Simulation summary

DFT (r2SCAN) predicts that dipotassium pentaselenide (space group No. 12) has a volume of 28.5 Å³ per atom.
r2SCAN+rVV10 predicts that TlBi (space group No. 11) has a volume of 31.0 Å³ per atom.
hybrid DFT (HSE06) predicts that barium nickel trioxide (space group No. 62) has a volume of 13.3 Å³ per atom. In experiments on BaNiO3 (P63mc), the volume is 13.20 Å³/atom (diffraction).
hybrid DFT (HSE06) gives SrMg₂P₂ (space group No. 164) a volume of 23.1 Å³ per atom.